First-principles data

SiP (P42/m) by r²SCAN => magnetization M 0.0 Bohr magnetons per atom
Ta18Pt2AlSb3 (P-3, trigonal) by r2SCAN+rVV10 => magnetization M 0.0 Bohr magnetons per atom
SrAgSF (P4/nmm, tetragonal) by r²SCAN => magnetization M 0.0 Bohr magnetons per atom
Cu2BeO2 (I41/acd, tetragonal) by r²SCAN => magnetization M 0.0 Bohr magnetons per atom
MnNiAl2 (I4/mmm, tetragonal) by r²SCAN => magnetization M 0.0 Bohr magnetons per atom; vs experiment: Ni0.5Mn0.5Al (alloy, Pm-3m): saturation moment per atom = 0.385 μB (4 K, vibrating sample magnetometry)
SnO2 (Pbca, orthorhombic) by HSE06+D3 => magnetization M 0.0 Bohr magnetons per atom
Ca3Zr2Ta2O12 (P-1, triclinic) by r²SCAN => magnetization M 0.0 Bohr magnetons per atom
Ba3LaSi4 (Pmm2, orthorhombic) by r²SCAN (remark: the magnetic order is undecided) => magnetization M 0.1 Bohr magnetons per atom
BaPt2P (I41/amd, tetragonal) by r2SCAN+rVV10 => magnetization M 0.0 Bohr magnetons per atom
V2Mo3O14 (Pmn21, orthorhombic) by r2SCAN+U => magnetization M 0.0 Bohr magnetons per atom
Sc3Ni2Os4 (I41/amd, tetragonal) by r²SCAN => magnetization M 0.0 Bohr magnetons per atom
Dy4Mg2ZrGeO12 (P-1, triclinic) by r2SCAN+rVV10 (remark: 4f moments left out) => magnetization M 0.0 Bohr magnetons per atom
BPH4 (P31, trigonal) by r2SCAN+rVV10 => magnetization M 0.0 Bohr magnetons per atom
MgAl2Te4 (I-4, tetragonal) by r2SCAN+rVV10 => magnetization M 0.0 Bohr magnetons per atom
FeOsO4 (I41md, tetragonal) by r2SCAN+U => magnetization M 0.0 Bohr magnetons per atom
LiInTi2O6 (Pmc21, orthorhombic) by r²SCAN => magnetization M 0.0 Bohr magnetons per atom
RaPbF6 (P21/c, monoclinic) by r²SCAN => magnetization M 0.0 Bohr magnetons per atom
FeHfTe (F-43m, cubic) by r2SCAN+rVV10 => magnetization M 0.0 Bohr magnetons per atom
Ga2Te5 (I4/m) by HSE06+D3 => magnetization M 0.0 Bohr magnetons per atom
ordered CuBTe0.25Se1.75 (P1, triclinic) by r²SCAN => magnetization M 0.0 Bohr magnetons per atom
alpha-SrCN2 by HSEsol => magnetization M 0.0 Bohr magnetons per atom
TiSe7 (P21/m, monoclinic) by r2SCAN+D4 => magnetization M 0.0 Bohr magnetons per atom
LiZnSCl (R3m, rhombohedral) by r²SCAN => magnetization M 0.0 Bohr magnetons per atom
Mn2Fe3Ni3 (R-3m) by r²SCAN => magnetization M 2.4 Bohr magnetons per atom
PtSiS (P213) by r2SCAN+rVV10 => magnetization M 0.0 Bohr magnetons per atom
MnIr2Al3 (P-3m1, trigonal) by r²SCAN => magnetization M 0.0 Bohr magnetons per atom
YGa3(BO3)3(OH)3 (R3, rhombohedral) by r²SCAN => magnetization M 0.0 Bohr magnetons per atom
K3NaBaW3O12 (Ia-3, cubic) by r²SCAN => magnetization M 0.0 Bohr magnetons per atom
GeAsH (P3m1, trigonal) by r2SCAN+rVV10 => magnetization M 0.0 Bohr magnetons per atom
VTc2Si (P4/mmm, tetragonal) by GGA-PBEsol => magnetization M 0.0 Bohr magnetons per atom
WC-type MoP by r2SCAN+D4 => magnetization M 0.0 Bohr magnetons per atom
Fe2Al2As2O9 (Pbam, orthorhombic) by r2SCAN+U => magnetization M 0.0 Bohr magnetons per atom